formula & symmetry & system & functional & remark & result & experiment \\
\hline
β-trisilicon tetranitride & - & -2.25% uniaxial strain along [11-20], other dimensions held & r2SCAN & - & strain energy per atom 7.276 meV atom⁻¹; uniaxial stress (tension positive) -10.01 GPa & - \\
In4Co4BiSb3 & P-43m & - & HSE06 & - & DOS near E$_F$ (about ±0.4 eV) 0.551 states/eV per atom & - \\
monoclinic VNb$_3$O$_{10}$ & Pm & - & SCAN+rVV10 & - & volume 12 Å³ per atom & - \\
CaPdNiP2 & I-4m2 & - & PBEsol & without LO-TO splitting & maximum zone-center phonon frequency (no LO-TO splitting) 415 1/cm & - \\
orthorhombic SnMg$_2$GeN$_4$ & Pmn2$_1$ & - & r2SCAN & - & conduction-band effective mass 0.20 m_e & - \\
LiHfNO & Pmmn & - & PBEsol & - & computed E$_g$ 1.9 eV & - \\
orthorhombic CoFeMn$_2$Ba$_2$P$_4$ & C222 & at 3 GPa & HSEsol+SOC & - & volume 17 Å³ per atom & - \\
orthorhombic BaSe$_3$ (barium triselenide) & Cmcm & - & r2SCAN & - & formation energy per atom -1.2 eV per atom & - \\
NbRh & P4/mmm & +1.6% biaxial strain in the (100) plane & LDA & - & lowest ω$_{opt}$(Γ) (< 0 if imaginary) 152.1 1/cm & - \\
tetragonal GaInTe$_2$ & P4/mmm & at 3 GPa & r2SCAN & - & resistivity ρ at 300 K 23 micro-ohm cm & - \\
CsRb5Au2Br4 & C2/m & - & PBEsol & - & average ε$_∞$ 2.990; n$_∞$ (orientational average) 1.729 & - \\
Hg4STe3 & P3m1 & - & PET-OMat-S (machine-learned potential) & - & lowest ω$_{opt}$(Γ) (< 0 if imaginary) 17.58 1/cm & - \\
laitakarite (Bi$_4$Se$_3$) & - & -3% uniaxial strain along [1-100] & GFN1-xTB (tight binding) & - & volume 27 Å³ per atom & unstrained Bi4Se3 (R-3m): volume = 30.08 Å³/atom (diffraction) \\
SiGeO4 & P1 & - & DD-PBE0 & - & computed E$_g$ 8.6 eV & - \\
ThNBr & P4/nmm & -1.5% biaxial strain in the (001) plane, other dimensions held & HSE06 & doubtful: it relaxed to a cell whose proportions differ from the given one's by over 8% & lowest ω$_{opt}$(Γ) (< 0 if imaginary) 70.25 1/cm & - \\
cubic AlAuHf & F$\bar{4}$3m & -0.5% biaxial strain in the (001) plane & WC & - & computed minimum direct energy gap 0.641 eV & - \\
cubic SnBa$_6$S$_8$ & Fm$\bar{3}$m & - & r2SCAN & - & lowest ω$_{opt}$(Γ) (< 0 if imaginary) 50.26 1/cm; average ε$_∞$ 4.377; n$_∞$ (orientational average) 2.092; birefringence (n$_e$ − n$_o$) 0.000 & - \\
monoclinic YBS$_3$ & C2/m & - & PBEsol & doubtful: two programs disagree under PBEsol & conduction-band effective mass 1.11 m_e & - \\
rhombohedral Zn$_3$CdS$_4$ & R3m & at 1.5 GPa & OFR2 & - & volume 20 Å³ per atom & - \\
tetragonal Ge$_4$AsP$_3$ & I4mm & - & PBEsol & - & polycrystalline transverse sound velocity 3.322 km s⁻¹; Debye characteristic temperature from elastic data 417.1 K & - \\
orthorhombic Pb$_3$Si$_3$Ge$_2$ & Pmm2 & - & r2SCAN+rVV10 & doubtful: it includes the strain energy of another functional's geometry & formation energy per atom 0.3 eV per atom & - \\
rhombohedral Mg$_2$HgS$_2$Se & R3m & - & PBEsol & - & m$_h$* (harmonic average over directions) 0.262 m_e; Hill shear modulus 15.41 GPa; VRH-averaged elastic modulus E 42.20 GPa; c$_{11}$ 77.40 GPa; c$_{12}$ 46.65 GPa & - \\
eta-Ti3N2 & R-3m & at 5 GPa & GFN1-xTB (tight binding) & - & volume 11 Å³ per atom & - \\
trigonal PbSnSi$_2$Te$_6$ & P312 & - & r2SCAN+rVV10+SOC & - & formation energy per atom -0.2 eV per atom & - \\
cubic CdPd$_2$Zr & Fm$\bar{3}$m & - & r2SCAN & - & c$_{44}$ 61.46 GPa; Hill-averaged Poisson ratio 0.387; longitudinal wave speed c$_L$ in a polycrystal 4.463 km s⁻¹; polycrystalline transverse sound velocity 1.918 km s⁻¹; Debye characteristic temperature from elastic data 247.8 K & - \\
trigonal Be$_3$Zn$_3$Se$_5$Te & P3m1 & - & PBEsol & - & conduction-band effective mass 0.15 m_e & - \\
tetragonal PtLa$_2$CaSr & P4/mmm & - & MACE-MPA-0 (machine-learned potential) & without LO-TO splitting & maximum zone-center phonon frequency (no LO-TO splitting) 204 1/cm & - \\
rhombohedral Al$_4$PAsSb$_2$ & R3m & - & HSE06 & - & computed minimum direct energy gap 1.221 eV & - \\
rhombohedral Ti$_2$Ge$_5$C$_7$ & R3m & -2.4% biaxial strain in the (0001) plane & r2SCAN & without LO-TO splitting & maximum zone-center phonon frequency (no LO-TO splitting) 797 1/cm & - \\
tetragonal CrTa$_3$ & P4/mmm & -2% biaxial strain in the (100) plane & PBEsol+DMFT & - & computed E$_g$ 0.0 eV & - \\
monoclinic CuGe$_2$As$_3$ & Cc & - & PET-MAD-S 1.6 (machine-learned potential) & - & lowest ω$_{opt}$(Γ) (< 0 if imaginary) 55.47 1/cm & - \\
monoclinic Al$_4$InSb$_5$ & Cm & on the lattice of GaAl4Sb5 & PBEsol & doubtful & average ε$_∞$ 12.36; n$_∞$ (orientational average) 3.515 & - \\